{"compound": "In2Li2GeS6", "space_group": "Cc", "method": "r²SCAN", "elastic tensor component C44 [GPa]": 16.5, "elastic tensor component C55 [GPa]": 20.1, "elastic tensor component C66 [GPa]": 19.2, "elastic tensor component C15 [GPa]": -4.9, "elastic tensor component C25 [GPa]": -1.4, "elastic tensor component C35 [GPa]": -3.6}
{"compound": "NbAg3S4", "space_group": "P-43m", "method": "r2SCAN+rVV10 and r2SCAN", "elastic tensor component C11 [GPa]": 59.4, "elastic tensor component C12 [GPa]": 10.6, "elastic tensor component C44 [GPa]": 6.4}
{"compound": "Zn2PN3", "space_group": "Cmc2_1", "method": "r²SCAN", "elastic tensor component C44 [GPa]": 107, "elastic tensor component C55 [GPa]": 91.3, "elastic tensor component C66 [GPa]": 95.3}
{"compound": "Ba3Tm4O9", "space_group": "R32", "method": "r²SCAN", "elastic tensor component C11 [GPa]": 209, "elastic tensor component C12 [GPa]": 87.3, "elastic tensor component C13 [GPa]": 60.4, "elastic tensor component C33 [GPa]": 235, "elastic tensor component C44 [GPa]": 46.2, "elastic tensor component C14 [GPa]": -6.5}
{"compound": "MgPt3(SO4)6", "space_group": "R3", "method": "r2SCAN and HSE06", "elastic tensor component C11 [GPa]": 91.5, "elastic tensor component C12 [GPa]": 30.0, "elastic tensor component C13 [GPa]": 36.3, "elastic tensor component C33 [GPa]": 69.4, "elastic tensor component C44 [GPa]": 38.7, "elastic tensor component C14 [GPa]": -2.8}
{"compound": "BaSO3", "space_group": "Pm", "method": "r²SCAN", "elastic tensor component C46 [GPa]": 1.6}
{"compound": "CuSi2P3", "space_group": "Cc", "method": "r²SCAN", "elastic tensor component C46 [GPa]": -16.6}
{"compound": "SnMgAsP", "space_group": "Cc", "method": "r2SCAN+rVV10 and r2SCAN", "elastic tensor component C46 [GPa]": -0.4}
{"compound": "BiCr3(BO3)4", "space_group": "R32", "method": "r2SCAN+U and HSE06", "elastic tensor component C11 [GPa]": 378, "elastic tensor component C12 [GPa]": 171, "elastic tensor component C13 [GPa]": 119, "elastic tensor component C33 [GPa]": 218, "elastic tensor component C44 [GPa]": 72.8, "elastic tensor component C14 [GPa]": 37.0}
{"compound": "CdGeAsP", "space_group": "Cc", "method": "r²SCAN", "elastic tensor component C46 [GPa]": -0.3}
{"compound": "alpha-quartz-type ferric orthophosphate", "method": "r2SCAN+U and HSE06", "elastic tensor component C11 [GPa]": 42.5, "elastic tensor component C12 [GPa]": 13.6, "elastic tensor component C13 [GPa]": 14.2, "elastic tensor component C33 [GPa]": 68.9, "elastic tensor component C44 [GPa]": 23.3, "elastic tensor component C14 [GPa]": 5.0}
{"compound": "MgBe2S3", "space_group": "Cc", "method": "r²SCAN", "elastic tensor component C46 [GPa]": -13.5}
{"compound": "huntite-type thulium aluminium borate", "method": "r²SCAN", "elastic tensor component C11 [GPa]": 430, "elastic tensor component C12 [GPa]": 212, "elastic tensor component C13 [GPa]": 98.3, "elastic tensor component C33 [GPa]": 285, "elastic tensor component C44 [GPa]": 76.2, "elastic tensor component C14 [GPa]": 26.1}
{"compound": "Al2Ag2SeS3", "space_group": "C2", "method": "r²SCAN", "elastic tensor component C44 [GPa]": 25.7, "elastic tensor component C55 [GPa]": 16.5, "elastic tensor component C66 [GPa]": 25.7, "elastic tensor component C15 [GPa]": -8.8, "elastic tensor component C25 [GPa]": 0.0, "elastic tensor component C35 [GPa]": 2.8}
{"compound": "LiKN2H4S2O6", "space_group": "P2_1", "method": "r²SCAN", "elastic tensor component C11 [GPa]": 38.3, "elastic tensor component C12 [GPa]": 16.9, "elastic tensor component C13 [GPa]": 14.9, "elastic tensor component C22 [GPa]": 46.1, "elastic tensor component C23 [GPa]": 18.6, "elastic tensor component C33 [GPa]": 38.4}
{"compound": "chalcopyrite magnesium silicon nitride", "method": "r²SCAN", "elastic tensor component C11 [GPa]": 327, "elastic tensor component C12 [GPa]": 98.1, "elastic tensor component C13 [GPa]": 162, "elastic tensor component C33 [GPa]": 213, "elastic tensor component C44 [GPa]": 182, "elastic tensor component C66 [GPa]": 122}
{"compound": "Sr3GeSe4", "space_group": "Pmn2_1", "method": "r2SCAN+rVV10 and r2SCAN", "elastic tensor component C44 [GPa]": 15.3, "elastic tensor component C55 [GPa]": 9.7, "elastic tensor component C66 [GPa]": 13.6}
{"compound": "CsNa2Be6B5O15", "space_group": "C2", "method": "r²SCAN", "elastic tensor component C46 [GPa]": 26.2}
{"compound": "Rh2ZrHfSb2", "space_group": "R3m", "method": "r²SCAN", "elastic tensor component C11 [GPa]": 246, "elastic tensor component C12 [GPa]": 105, "elastic tensor component C13 [GPa]": 103, "elastic tensor component C33 [GPa]": 249, "elastic tensor component C44 [GPa]": 67.8, "elastic tensor component C14 [GPa]": -3.5}
{"compound": "Sm4Na5Si4O16F", "space_group": "I-4", "method": "r²SCAN", "elastic tensor component C11 [GPa]": 164, "elastic tensor component C12 [GPa]": 84.1, "elastic tensor component C13 [GPa]": 74.7, "elastic tensor component C33 [GPa]": 191, "elastic tensor component C44 [GPa]": 53.0, "elastic tensor component C66 [GPa]": 42.4}
{"compound": "moissanite-6H (carborundum)", "method": "r²SCAN", "elastic tensor component C11 [GPa]": 524, "elastic tensor component C12 [GPa]": 110, "elastic tensor component C13 [GPa]": 51.9, "elastic tensor component C33 [GPa]": 576, "elastic tensor component C44 [GPa]": 175, "experimental value": "C11 501 GPa (6H), C12 92 GPa (6H, single crystal, 298 K, mixed polytype specimen, predominantly 6H), C13 52 GPa (6H), C33 553 GPa (6-layer polytype, single crystal, 300 K), C44 169 GPa (6H, single crystal)"}
{"compound": "AlZnON", "space_group": "Pca2_1", "method": "r²SCAN", "elastic tensor component C44 [GPa]": 68.0, "elastic tensor component C55 [GPa]": 78.0, "elastic tensor component C66 [GPa]": 72.6}
{"compound": "C2H4AgN5O5", "space_group": "Cc", "method": "r2SCAN+rVV10 and r2SCAN", "elastic tensor component C11 [GPa]": 84.3, "elastic tensor component C12 [GPa]": 33.2, "elastic tensor component C13 [GPa]": 8.6, "elastic tensor component C22 [GPa]": 30.9, "elastic tensor component C23 [GPa]": 18.3, "elastic tensor component C33 [GPa]": 33.7}
{"compound": "GaCdSbTe", "space_group": "R3m", "method": "r2SCAN+rVV10 and r2SCAN", "elastic tensor component C11 [GPa]": 80.4, "elastic tensor component C12 [GPa]": 30.6, "elastic tensor component C13 [GPa]": 28.8, "elastic tensor component C33 [GPa]": 96.6, "elastic tensor component C44 [GPa]": 19.1, "elastic tensor component C14 [GPa]": -6.6}